Computed values

According to r²SCAN+U, Cu3NiO5 (space group P-1) has a density of 5.74 g/cm³, a formation energy with respect to competing phases of 71 meV atom⁻¹ and a total DOS at the Fermi energy of 0.31 per eV per atom. At the r²SCAN+rVV10 level, As2Li2Mg (space group P31m) (remark: the crystal is unstable) shows a −ΔE_rxn for O2 uptake of 10.91 eV per molecule. At the DFT (r2SCAN) level, the ordered Ta0.5Nb0.5O2(001) surface (space group P2_1) shows a γ_surf of 1.2 J/m^2. According to r²SCAN+DMFT at 600 K with a fixed double counting, paramagnetic, BCoPd5Si (space group Pmc2_1) (double counting: fixed, bands: r2scan, kelvin: 600) has a DMFT-calculated electronic gap of the paramagnet of 0.0 eV, a DMFT long-time local moment along one axis in the paramagnetic state, maximum over sites of 1.23 μ_B and a largest equal-time local moment ⟨m_z²⟩^(1/2) from dynamical mean-field theory (DMFT) of 1.70 μ_B. At the DFT (r2SCAN) level, LaMoN3 (space group C2/c) shows a B0 of 91 GPa. At the DFT (r2SCAN) level, Al2CoMn (space group P4_2/mmc) shows an E(lowest non-altermagnetic order) − E(lowest altermagnetic order) of -60.7 meV per magnetic atom. According to DFT (r2SCAN), B3Be21Fe4 (space group R-3m) has a density of 3.43 g/cm³, a formation energy with respect to competing phases of 28 meV atom⁻¹ and a total DOS at the Fermi energy of 0.17 per eV per atom. According to DFT (r2SCAN), C4HfZr4 (space group P2/c) has a density of 7.55 g/cm³, a formation energy with respect to competing phases of 1 meV atom⁻¹, a cohesive energy of 7.59 eV/atom and a total DOS at the Fermi energy of 0.24 per eV per atom. At the r²SCAN+rVV10 level, AlBiV3 (space group Pm) shows a net magnetization of 0.0 Bohr magnetons per atom. Experimentally, VBO3 (R-3c) has a net moment of 0.362 μB/atom (from static magnetisation). According to r²SCAN+U, calcite-type VBO3 (space group R-3c) has a net magnetization of 0.4 Bohr magnetons per atom. At the r²SCAN+rVV10 level, the (103) surface of Hg2SnSiAs4 (space group I-4) shows a γ_surf of 0.7 J/m^2. According to DFT (r2SCAN), AlBGaN3 (space group P1) has a density of 4.14 g/cm³, a formation energy with respect to competing phases of 51 meV atom⁻¹ and a cohesive energy of 5.67 eV/atom. At the DFT (r2SCAN) level, LaPd6Si3 (space group Pnma) shows a density of 8.50 g/cm³, a formation energy with respect to competing phases of 137 meV atom⁻¹, a cohesive energy of 4.93 eV/atom and a total DOS at the Fermi energy of 0.41 per eV per atom. At the DFT (r2SCAN) level, BSc2 (space group P4_2/mnm) shows an atomic volume of 20 Å3/atom. According to DFT (r2SCAN), CdF2ORb2 (space group Immm) has an enthalpy of formation of -2.1 eV/atom. According to r²SCAN+rVV10, Bi2Sn3 (space group C2/c) has an atomic volume of 36 Å3/atom. According to r²SCAN+rVV10, InIrTe (space group P3m1) has an enthalpy of formation of 0.0 eV/atom. At the r²SCAN+U+rVV10 level, AgFeO4Se (space group P2_12_12_1) shows a net magnetization of 0.0 Bohr magnetons per atom. At the DFT (r2SCAN) level, Mg2MnN4W (space group P2_1/m) shows an atomic volume of 10 Å3/atom. According to harmonic phonons (r²SCAN+U, with PBEsol+U's Born charges), O6Sc3W (space group R-3) has a minimum Γ-point optical phonon frequency using r2SCAN with a Hubbard U correction (imaginary modes negative) of 124 cm⁻¹, a highest zone-centre mode frequency from r²SCAN+U, neglecting LO–TO splitting of 690 cm⁻¹, a r2SCAN+U frequency of the lowest cell-doubling zone-boundary phonon (imaginary modes listed as negative) of 59 cm⁻¹, a frequency of the most unstable phonon mode from r²SCAN+U (negative, or 0 if all modes are stable) of 0 cm⁻¹, a maximum phonon frequency ω_max calculated with r²SCAN+U of 703 cm⁻¹ and an average phonon frequency (r2SCAN+U) of 360 cm⁻¹. At the r²SCAN+U level, Fe2Ga2O8V (space group C2/m) shows a maximum on-site magnetic moment of 3.92 μ_B, a magnetization of 0.08 T and a ferromagnetic stabilization energy relative to the lowest competing magnetic order of -119 meV per magnetic atom. At the DFT (r2SCAN) level, HfIrO6Pt (space group Pmn2_1) shows a density of 10.78 g/cm³, a formation energy with respect to competing phases of 55 meV atom⁻¹ and a cohesive energy of 5.76 eV/atom. At the hybrid DFT (HSE06) level, IrO5Sc2 (space group C2/c) shows an atomic volume of 12 Å3/atom. At the DFT (r2SCAN) level, As2S2Sr5 (space group C2/m) shows an atomic volume of 34 Å3/atom.